Simulation summary

- Ga4AlBP6 in P3m1, #156: PBEsol+D3 calculated widest band gap in the vicinity of the Fermi level 0.738 eV, calculated ε(lowest unoccupied) − ε(highest occupied) 0.738 eV
- CdAl4P4Se in R3m, neutral Al vacancy (site 4 of 4), 40-atom cell, from the pure elements: r²SCAN+D3(BJ)-ATM (remark: doubtful: it includes the strain energy of another functional's geometry) defect formation energy 5.4 eV
- YAuSi in P63mc, #186, (11-20) surface, thickness t = 6.4 Å: HISS+SOC calculated band gap 0.0 eV
- Ge3Si in R3m, #160, V_Ge^0 (site 4 of 6), Ge-rich limit, 72-atom supercell: HSE06 (remark: doubtful: it includes the strain energy of another functional's geometry) defect formation energy 3.0 eV
- RaBiO2I in C2/c, #15, S_O, 1 of 12 replaced: MS-B86bl (remark: doubtful: it includes the strain energy of another functional's geometry) ΔE_sub 2.3 eV
- VHfNbC3 in P3m1, #156, (11-20) surface, thickness t = 4.7 Å: HSE06 WF 3.9 eV
- CdBe2S3 in Cc: PET-OMAD-S (machine-learned potential) V/N 17 Å3/atom
- NiAlS2 in I-42d, #122, (110) surface, thickness t = 5.5 Å: HSE06 total magnetic moment per atom 0.2 μ_B/atom
- CuInO3 in R3m: r2SCAN calculated band gap 0.0 eV
- GeS in P63mc, sheet, 3 layers: LDA (remark: doubtful: the smearing may have much effect on the result) calculated band gap 0.2 eV [experiment: GeS (Pnma): band gap = 1.6 eV (nanostructure, 60 layers, absorption edge)]
- MnPdTe2 in R3m, #160, P_Te (next to 3 Mn and 1 Pd), 1 of 14 replaced: MACE-MPA-0 (machine-learned potential) (remark: doubtful: it includes the strain energy of another functional's geometry) ΔE_sub 0.3 eV
- TiRhAs in P-62m, (10-10) surface, 22.3 Å film: r²SCAN+SOC WF 3.9 eV
- chalcopyrite CuInSe2 in I-42d: CAM-B3LYP calculated widest band gap in the vicinity of the Fermi level 3.332 eV, calculated ε(lowest unoccupied) − ε(highest occupied) 3.332 eV [experiment: band gap = 1.04 eV (chalcopyrite, single crystal, 300 K, spectroscopic ellipsometry)]
- Mg6PSe5 in Cm, #8, two solute atoms near each other: r²SCAN+rVV10 (remark: doubtful) pair interaction energy (negative = attractive) -1.610 eV
- Mn2Pd3Au6 in C2/m, #12: HSE06 total magnetic moment per atom 0.8 μ_B/atom
- La2YScO6 in P21/c, #14, (010) surface, thickness t = 5.9 Å: SevenNet-0 (machine-learned potential) surface energy 0.9 J m⁻²
- MoVS4, neutral vanadium on the Mo site in a sheet, 36-atom host supercell: r2SCAN electronic density of states near the Fermi level (within about 0.4 eV) 0.524 states/eV per atom
- La6AgAu3 in Amm2: PBEsol V/N 27 Å3/atom
- VSn2 in P6222, #180, (0001) surface, thickness t = 4.9 Å: r2SCAN WF 4.2 eV
- Mg3Pd2Ag3 in P-62m, #189: mBEEF (remark: doubtful: it includes the strain energy of another functional's geometry) formation energy -0.5 eV/atom
- Pb2ZrTiO6 in P4mm: r2SCAN calculated widest band gap in the vicinity of the Fermi level 2.105 eV, calculated ε(lowest unoccupied) − ε(highest occupied) 2.105 eV
- CdZn3S3Se in Pmm2, #25, Te_Se, 1 of 4 replaced: mBEEF calculated widest band gap in the vicinity of the Fermi level 1.970 eV, calculated ε(lowest unoccupied) − ε(highest occupied) 1.970 eV
- Sn2GeSi3N8 in R3m, #160, Bi_Sn (4-fold site), 1 of 4 replaced: LDA calculated ε(lowest unoccupied) − ε(highest occupied) 0.000 eV
- Gd2O3, (11-20) film, about 7 Å thick: HISS electron affinity (EA) 1.2 eV